| Formula | Symmetry | Case | measured | Method | Remark | Calculated band-gap energy [eV] |
|---|---|---|---|---|---|---|
| barite (barium sulfate) | - | (001) facet, t$_{film}$ = 10.7 Å | - | HSE06 | - | 6.80 |
| La8Zn | I4/mmm | - | - | HSE06 | - | 0.00 |
| orthorhombic Fe$_3$NiGa$_{12}$ | Amm2 | - | - | HSE06 | - | 0.00 |
| Sr2LaRh | R3m | (11-20) surface, 10.4 Å film | - | HSE03 | - | 0.00 |
| orthorhombic MgPd$_2$ | Pnma | (100) facet, t$_{film}$ = 10.9 Å | - | HSE06 | - | 0.00 |
| RuO2 | C2/m | (110) surface, 9.0 Å film | bulk RuO2 (P42/mnm): band gap 0 eV (a metal, no gap) | HSE06 | - | 0.00 |
| tetragonal Mg$_3$La$_4$Y | P4/mmm | (110) facet, t$_{film}$ = 10.9 Å | - | vdW-DF-cx | - | 0.00 |
| tetragonal cadmium diarsenide | P4$_1$2$_1$2 | - | CdAs2 (I4122): band gap 1.0 eV (approximate value, crystalline) | HSE06 | - | 1.47 |
| orthorhombic ZrTiSi$_4$ | Pmma | (100) facet, t$_{film}$ = 5.4 Å | - | HSE06 | - | 0.00 |
| monoclinic PdSnSe$_4$ | C2/m | nanosheet, 4-layer stack | - | HSE06+D3 | - | 0.76 |
| MoRh2Al | P4/mmm | (110) surface, 7.9 Å film | - | HSE06 | - | 0.00 |
| rocksalt magnesium sulphide | - | - | - | WC | - | 2.77 |
| orthorhombic MgOsO$_4$ | Cmmm | (010) facet, t$_{film}$ = 9.7 Å | - | rev-vdW-DF2 | - | 0.00 |
| rhombohedral SrNiAl$_2$ | R3m | (11-20) facet, t$_{film}$ = 8.4 Å | - | PBEsol | - | 0.00 |
| YIr$_2$P$_2$ | - | (100) surface slab, thickness t ≈ 8 Å (ordered-cell indices), Pt substitution at the outermost Ir sites | - | HSE06 | - | 0.00 |
| trigonal ZrNbCAs | P-3m1 | (11-20) facet, t$_{film}$ = 5.0 Å | - | HSE12s | - | 0.00 |
| Cs2Tl3Cl5 | C2/m | (010) surface, 6.8 Å film | - | optB88-vdW | - | 2.78 |
| hexagonal V$_4$AuC$_2$S | P-6m2 | - | - | HSE06 | - | 0.00 |
| tetragonal Y$_5$CuGa$_4$ | P4/mmm | (101) facet, t$_{film}$ = 13.7 Å | - | HISS | - | 0.00 |
| orthorhombic CaMgNi$_2$In$_4$ | Amm2 | - | - | PBEsol | - | 0.00 |
| Cs2Fe2IBr5 | Cm | - | - | SCAN+rVV10 | doubtful: the gap is so narrow that the bands may be crossed or inverted | 0.14 |
| orthorhombic AlSn$_4$ | Ccce | (001) facet, t$_{film}$ = 6.6 Å | - | HSE06 | - | 0.00 |
| triclinic Al$_2$B$_2$PSb$_3$ | P1 | - | - | r²SCAN | - | 0.21 |
| HfCu$_2$In | - | (110) surface slab, ~9 Å thick | - | HISS | - | 0.00 |